Calculated properties

formula	symmetry	case	theory	remark	result	expt.
SnPtScLi	F-43m	+3% biaxial strain in the (001) plane	HSE06	-	theoretical direct gap Eg,dir 1.585 eV	-
SrO2	Immm	-	HSE06	-	theoretical direct gap Eg,dir 4.388 eV	-
AgIn2AsS2	I-4m2	at 4 GPa	evGW@r²SCAN	-	theoretical direct gap Eg,dir 0.831 eV	-
SnZnCu₂SeTe₃	Cm	-	HSE06	doubtful	theoretical direct gap Eg,dir 0.567 eV	-
IrCsTe₂	R-3m	+2.25% uniaxial strain along [0001]	PBEsol	-	theoretical direct gap Eg,dir 0.899 eV	-
CsRb3H4Se4	P1	-	HSE06	-	theoretical direct gap Eg,dir 3.624 eV	-
Ga₂In₂PAs₃	P3m1	+3.6% uniaxial strain along [0001]	HSE06	-	theoretical direct gap Eg,dir 0.284 eV	-
PbSe₂	Pa-3	-	PBEsol	-	theoretical direct gap Eg,dir 0.513 eV	-
Ca₂SrF₆	P-31m	-	PBEsol	-	theoretical direct gap Eg,dir 6.744 eV	-
Mg₂C₃	C2/m	+3.6% uniaxial strain along [001]	MN15-L	-	theoretical direct gap Eg,dir 2.253 eV	-
Ga₃P₂Sb	Imm2	-	LDA	-	theoretical direct gap Eg,dir 0.718 eV	Ga3P2Sb (alloy, F-43m): band gap = 1.7 eV (film, spectroscopic ellipsometry)
GaTlCl₂F₄	C2/m	-	CAM-B3LYP	-	theoretical direct gap Eg,dir 5.656 eV	-
Hg₄BeSe₅	I-4	+2% biaxial strain in the (001) plane	r²SCAN	doubtful: the gap is so narrow that the bands may be crossed or inverted	theoretical direct gap Eg,dir 0.049 eV	-
Cu₂InLaO₄	P-3m1	on the lattice of LaYCu2O4	mBEEF	-	theoretical direct gap Eg,dir 0.818 eV	-
Li2SiS3	Imm2	-	LDA	-	theoretical direct gap Eg,dir 1.426 eV	-
Mg₂SrCs₂S₄	C2/m	+1.6% biaxial strain in the (001) plane, other dimensions held	r²SCAN	-	theoretical direct gap Eg,dir 3.245 eV	-
CuBO₂	I-42d	-	r²SCAN+D3(BJ)-ATM	-	theoretical direct gap Eg,dir 1.304 eV	-
Sn3S2Se4	P3m1	-1% uniaxial strain along [0001]	HSE06+D3(BJ)	-	theoretical direct gap Eg,dir 1.707 eV; strain energy per atom 0.276 meV/atom; σ (uniaxial, tension positive) -0.391 GPa	-
GaAl2BN4	I-42m	at 6 GPa	LC-ωPBE	-	theoretical direct gap Eg,dir 9.526 eV	-
ZnGa2O4	Imma	-	LDA	-	theoretical direct gap Eg,dir 1.406 eV	-
c-BAs	-	+3% uniaxial strain along [001]	PBEsol	-	theoretical direct gap Eg,dir 3.031 eV	unstrained BAs (F-43m): smallest direct gap = 4.12 eV (298 K, ellipsometry)
NbGaO₄	I-4m2	on the lattice of AlNbO4	M06-SX	-	theoretical direct gap Eg,dir 4.242 eV	-
Cs2Cd2SnTe4	C2/m	-	LDA	-	theoretical direct gap Eg,dir 1.169 eV	-
Sr₂PCl	R-3m	on the lattice of Ba2PCl	HSE06@PBE	-	theoretical direct gap Eg,dir 2.279 eV	-
ScGa₃Zn₂O₈	R-3m	on the lattice of Zn2Ga3AlO8	B1WC	-	theoretical direct gap Eg,dir 4.567 eV	-
BeZnSeTe	P3m1	at 0.5 GPa	HSE06	-	theoretical direct gap Eg,dir 2.328 eV	-
MgSe	R3m	+1.6% uniaxial strain along [1-100]	HSE12	-	theoretical direct gap Eg,dir 3.900 eV	unstrained MgSe (zinc blende, F-43m): band gap = 4.05 eV (300 K)
PtCl₂Br₂	P2/m	-	LDA	-	theoretical direct gap Eg,dir 0.651 eV	-
4H-ZnS	P6₃mc	-	GW (G0W0@HSE06)	-	theoretical direct gap Eg,dir 3.938 eV	band gap = 3.85 eV (4H)
PtSnTiS₆	P3m1	on the lattice of HfSnPtS6	HSE06+D3(BJ)	-	theoretical direct gap Eg,dir 0.991 eV	-
K3NaO2	P-4m2	-	PBEsol	-	theoretical direct gap Eg,dir 1.803 eV	-
GeSi7	P-4m2	+3% biaxial strain in the (001) plane	PBEsol0	-	theoretical direct gap Eg,dir 1.436 eV	-